Computed values

Within r2SCAN meta-GGA, Ti2TaAlC2 in P63/mmc is found to have a cell volume per atom of 12.9 Å3/atom.
Within HSEsol, chalcopyrite silver aluminium selenide is found to have a cell volume per atom of 24.0 Å3/atom. Experimentally, AgAlSe2 (I-42d) has a volume of 23.83 Å³/atom (diffraction).
Within r2SCAN meta-GGA, Tl2SrSe2 in R-3m is found to have a cell volume per atom of 32.6 Å3/atom.
PtSn4 in Ccce was studied in DFT (PBEsol), where its cell volume per atom equals 23.5 Å3/atom. As measured, it has a volume of 23.39 Å³/atom (diffraction).
FeIrO4 in No. 109 was studied in r2SCAN+U, where its cell volume per atom equals 10.6 Å3/atom.
NbFe2B4 in No. 71 was studied in r2SCAN meta-GGA, where its cell volume per atom equals 8.7 Å3/atom.
Within r2SCAN meta-GGA, Zr2N2Se in P63/mmc is found to have a cell volume per atom of 15.3 Å3/atom.
Within r2SCAN+U, ferrous orthosilicate olivine is found to have a cell volume per atom of 11.1 Å3/atom. Experimentally, it has a volume of 10.96 Å³/atom (296 K, diffraction).